{"formula": "rhombohedral diantimony tritelluride", "sg": "R-3m", "case": "two-dimensional (2D) nanosheet, number of layers: 1", "xc": "PBE+D3(BJ)", "theoretical lowest direct band-gap energy E_dir [eV]": 0.977}
{"formula": "Ga2TeSe", "sg": "P3m1", "case": "sheet, 3 layers", "observed": "GaTe0.5Se0.5 (alloy, monoclinic, C2/m): band gap = 1.8 eV (nanostructure, photoluminescence)", "xc": "DFT-LDA", "theoretical energy band gap [eV]": 0.61}
{"formula": "MoAlB MAB phase", "sg": "Cmcm", "case": "neutral B vacancy, 30-atom cell, from the pure elements", "xc": "PET-OMAD-S (machine-learned potential)", "formation energy E_f [eV]": 1.36}
{"formula": "AlBAs2", "sg": "R3m", "case": "(11-20) surface plane, 5.6-Å-thick slab", "xc": "GGA-PBE", "work function Φ [eV]": 4.95}